How well do first-principles methods describe Cu2CdGeSe4 (I-42m)?

Density. Calculations give 5.451 g/cm³ with GGA-PBE. In the lab it is 5.45 g/cm³ (α, stannite type).

Lattice constant a. Calculations give 5.835 Å with GGA-PBE. In the lab it is 5.747 Å (powder X-ray diffraction).

Band gap. Calculations give 0.53 eV with HSE03 and 0.16 eV with r²SCAN. In the lab it is 1.29 eV (300 K).